First-principles data

Within DFT-HSE06, Pb₂MgSnTe₄ (R3m) (+1% (11-20) biaxial strain) is found to have a computed smallest direct gap of 1.005 eV, an energy relative to the unstrained structure of 1.297 meV per atom and a mean in-plane stress (negative in compression) of 0.565 GPa. TiO₂ (Pna2₁) was studied in rigid-ion Morse (force field), where its volume per atom equals 23.3 Å^3/atom. Experimentally, TiO2 (P42/mnm) has a volume of 10.38 Å³/atom (diffraction). Zr2PtS3Se3 (P3m1) was studied in HISS, where its computed smallest direct gap equals 1.934 eV. AgCuGa2Te3S (Cm) (+3% biaxial strain in the (001) plane, other dimensions held) was studied in r2SCAN+SOC, where its energy relative to the unstrained structure equals 16.26 meV per atom and its mean in-plane stress (negative in compression) equals 3.066 GPa. Within DFT-HSE06, A15 Nb3Sn (Pm-3n) (+1.6% uniaxial strain along [001]) is found to have an electronic DOS in a window of about ±0.2 eV centered on the Fermi energy of 0.935 states/eV per atom. Within DFT-PBEsol, Ti₅Pd (P4/mmm) is found to have an ab-plane ρ × λ of 8.572 10⁻¹⁶ Ω m², an out-of-plane (c-axis) ρλ product of 19.17 10⁻¹⁶ Ω m², a Poisson's ratio (Hill) of 0.345, a longitudinal wave velocity of the polycrystalline aggregate of 5.675 km/s, a transverse wave speed cT in a polycrystalline solid of 2.763 km/s and a θD from the mean sound velocity of 365.5 K. MnCo2Sn (Fm-3m) (-1.5% biaxial strain in the (001) plane) was studied in DFT-r2SCAN, where its crystallographic density Dx equals 9.310 g/cc, its ⟨dNN⟩ equals 2.566 Å, its shortest bond length from Mn to its first coordination sphere equals 2.566 Å, its longest Mn–neighbour distance in the first coordination sphere equals 2.566 Å and its strain component in the direction normal to (001) equals 1.694 %. Within DFT-r2SCAN, LiGaSSe (I2₁2₁2₁) is found to have a mean electronic dielectric constant ε∞ of 4.968 and a directionally averaged long-wavelength refractive index of 2.229.